We ran rev-vdW-DF2 on HfSnS2Se2 [P3m1] (+1% biaxial strain in the (0001) plane) and found that its unit-cell parameter a is 3.751 Å, its lattice parameter c is 12.05 Å, its mass per unit volume is 5.872 g/cc, its avg. NN distance r<sub>NN</sub> is 2.644 Å, its minimum first-shell coordination distance d<sub>min</sub> of Se is 2.675 Å and its longest Se bond length in the first coordination shell is 2.678 Å.

Experimentally, TiSe2O6 (P21/c) has a = 4.741, b = 8.255, c = 6.755 Å (crystal structure determination, on the paper's own axes). We ran PBEsol on TiSe2O6 [P21/c] and found that its unit-cell parameter a is 4.765 Å, its cell length b is 8.352 Å, its lattice parameter c is 6.792 Å, its mass per unit volume is 3.958 g/cc, its avg. NN distance r<sub>NN</sub> is 1.739 Å and its lattice parameter β (conventional cell) is 110.5 °.

When Tb<sub>3</sub>IrNi<sub>2</sub>Ga<sub>8</sub> [Immm] is calculated with PBE, the unit-cell parameter a is 4.159 Å, the cell length b is 9.846 Å and the lattice parameter c is 12.07 Å.

When Fe<sub>2</sub>CoNiB<sub>2</sub> [Cm] is calculated with PBEsol, the unit-cell parameter a is 7.035 Å, the cell length b is 4.159 Å, the lattice parameter c is 4.977 Å, the mass per unit volume is 8.084 g/cc, the avg. NN distance r<sub>NN</sub> is 2.092 Å and the lattice parameter β (conventional cell) is 134.9 °.

When AuSi<sub>4</sub> [Ccce] (under 2.5 GPa pressure) is calculated with PBEsol, the unit-cell parameter a is 5.559 Å, the cell length b is 10.05 Å, the lattice parameter c is 5.599 Å, the mass per unit volume is 6.566 g/cc, the avg. NN distance r<sub>NN</sub> is 2.432 Å and the minimum first-shell coordination distance d<sub>min</sub> of Si is 2.401 Å.

We ran PBEsol on PtPdNi<sub>2</sub>Si<sub>4</sub> [Pm] (+2.4% (010) biaxial strain) and found that its unit-cell parameter a is 5.471 Å, its cell length b is 3.318 Å, its lattice parameter c is 5.926 Å, its mass per unit volume is 8.200 g/cc, its avg. NN distance r<sub>NN</sub> is 2.335 Å and its minimum first-shell coordination distance d<sub>min</sub> of Si is 2.306 Å.

When Ni<sub>4</sub>SiGe<sub>3</sub> [Pm] (uniaxial strain ε = +1.5% along [100]) is calculated with PBE, the unit-cell parameter a is 5.439 Å, the cell length b is 3.403 Å, the lattice parameter c is 5.799 Å, the mass per unit volume is 7.438 g/cc, the avg. NN distance r<sub>NN</sub> is 2.344 Å and the minimum first-shell coordination distance d<sub>min</sub> of Ge is 2.351 Å.

When FeTe (ferrous telluride) [Cmcm] is calculated with PBEsol (remark: doubtful), the unit-cell parameter a is 3.824 Å and the lattice parameter c is 5.260 Å.

When BeGeP<sub>2</sub> [I-42d] (uniaxial strain ε = -1.5% along [001]) is calculated with PBEsol, the unit-cell parameter a is 5.196 Å, the lattice parameter c is 10.24 Å, the mass per unit volume is 3.451 g/cc, the avg. NN distance r<sub>NN</sub> is 2.199 Å, the minimum first-shell coordination distance d<sub>min</sub> of Ge is 2.328 Å and the longest Ge bond length in the first coordination shell is 2.328 Å.

We ran PBE on RuIr<sub>2</sub>Co [C2/m] (-1.6% (001) biaxial strain) and found that its unit-cell parameter a is 8.701 Å, its cell length b is 2.646 Å, its lattice parameter c is 4.658 Å, its mass per unit volume is 17.10 g/cc, its avg. NN distance r<sub>NN</sub> is 2.628 Å and its minimum first-shell coordination distance d<sub>min</sub> of Ir is 2.626 Å.

We ran r2SCAN on CoPd<sub>2</sub>Si<sub>6</sub> [Immm] (under 2.5 GPa pressure) and found that its unit-cell parameter a is 3.842 Å, its cell length b is 5.768 Å, its lattice parameter c is 11.67 Å, its mass per unit volume is 5.652 g/cc, its avg. NN distance r<sub>NN</sub> is 2.332 Å and its mean bond length between the Pd site and its 8 nearest neighbours is 2.471 Å.

When Ca<sub>4</sub>ZrMn<sub>3</sub>O<sub>12</sub> [Amm2] is calculated with PBE+U, the unit-cell parameter a is 3.875 Å, the cell length b is 7.757 Å and the lattice parameter c is 15.65 Å.

We ran PBE on TbIrCoP<sub>2</sub> [P3<sub>2</sub>21] and found that its unit-cell parameter a is 6.396 Å and its lattice parameter c is 6.985 Å.

When Ga<sub>3</sub>Al<sub>2</sub>InN<sub>6</sub> [P31m] is calculated with PBEsol, the unit-cell parameter a is 5.568 Å, the lattice parameter c is 5.198 Å, the mass per unit volume is 5.496 g/cc and the avg. NN distance r<sub>NN</sub> is 1.931 Å.

We ran PBE on PdNiGe<sub>2</sub> [Pmn2<sub>1</sub>] (uniaxial strain ε = -1% along [001]) and found that its unit-cell parameter a is 3.583 Å, its cell length b is 5.632 Å, its lattice parameter c is 6.024 Å, its mass per unit volume is 8.479 g/cc, its avg. NN distance r<sub>NN</sub> is 2.436 Å and its minimum first-shell coordination distance d<sub>min</sub> of Ni is 2.444 Å.

When In<sub>2</sub>TeS [Ima2] (uniaxial strain ε = +1% along [100]) is calculated with r2SCAN, the unit-cell parameter a is 6.920 Å, the cell length b is 8.348 Å, the lattice parameter c is 8.305 Å, the mass per unit volume is 5.390 g/cc, the avg. NN distance r<sub>NN</sub> is 2.822 Å and the minimum first-shell coordination distance d<sub>min</sub> of S is 2.501 Å.

When KBiHf<sub>2</sub>O<sub>6</sub> [Amm2] (+0.8% (001) biaxial strain) is calculated with PBE, the unit-cell parameter a is 8.369 Å, the cell length b is 5.859 Å, the lattice parameter c is 5.929 Å, the mass per unit volume is 8.008 g/cc, the avg. NN distance r<sub>NN</sub> is 2.154 Å and the minimum first-shell coordination distance d<sub>min</sub> of Bi is 2.175 Å.

When Hf<sub>2</sub>CSi [R-3m] (under 2 GPa pressure) is calculated with PBE, the unit-cell parameter a is 3.293 Å, the lattice parameter c is 19.85 Å, the mass per unit volume is 10.61 g/cc and the avg. NN distance r<sub>NN</sub> is 2.411 Å.

When Rb<sub>2</sub>MgZnH<sub>6</sub> [Fm-3m] is calculated with PBEsol, the unit-cell parameter a is 7.954 Å, the mass per unit volume is 3.520 g/cc and the avg. NN distance r<sub>NN</sub> is 2.103 Å.

We ran PBEsol on In<sub>2</sub>GaAlN<sub>4</sub> [P3m1] (P3m1 ordering, 40% unlike pairs) and found that its unit-cell parameter a is 3.331 Å, its lattice parameter c is 10.95 Å, its mass per unit volume is 6.036 g/cc and its avg. NN distance r<sub>NN</sub> is 1.973 Å.

In the lab, unstrained PbTiO3 (I4/m) shows a = 12.385, c = 3.82 Å (293 K, synchrotron powder diffraction). In the lab, unstrained PbTiO3 (P4mm) shows a density of 7.9 g/cm³ (single crystal). We ran r2SCAN on pre-perovskite lead(II) titanate [I4/m] (+1.2% (001) biaxial strain) and found that its unit-cell parameter a is 12.62 Å, its lattice parameter c is 3.767 Å, its mass per unit volume is 6.712 g/cc, its avg. NN distance r<sub>NN</sub> is 1.919 Å, its minimum first-shell coordination distance d<sub>min</sub> of Ti is 1.777 Å and its longest Ti bond length in the first coordination shell is 1.950 Å.

When Lu2Si2O7 (C2/m) is measured, a = 6.762, b = 8.835, c = 4.711 Å (293 K, X-ray diffraction, on the paper's own axes) and the density is 6.23 g/cm³ (thortveitite type, monoclinic). When Lu2Si2O7 [C2/m] is calculated with PBEsol, the unit-cell parameter a is 6.745 Å, the cell length b is 8.835 Å, the lattice parameter c is 4.741 Å, the mass per unit volume is 6.226 g/cc, the avg. NN distance r<sub>NN</sub> is 1.739 Å and the lattice parameter β (conventional cell) is 102.0 °.

We ran PBEsol on ReIrCu<sub>2</sub>N<sub>6</sub> [R-3] (under 4 GPa pressure) and found that its unit-cell parameter a is 5.065 Å, its lattice parameter c is 13.43 Å, its mass per unit volume is 9.841 g/cc, its avg. NN distance r<sub>NN</sub> is 1.939 Å, its minimum first-shell coordination distance d<sub>min</sub> of Re is 1.969 Å and its longest Re bond length in the first coordination shell is 1.969 Å.

We ran PBEsol on Co<sub>2</sub>GeSi [P2<sub>1</sub>] (uniaxial strain ε = +2% along [100]) and found that its unit-cell parameter a is 4.564 Å, its cell length b is 4.450 Å, its lattice parameter c is 4.460 Å, its mass per unit volume is 8.015 g/cc, its avg. NN distance r<sub>NN</sub> is 2.319 Å and its minimum first-shell coordination distance d<sub>min</sub> of Co is 2.298 Å.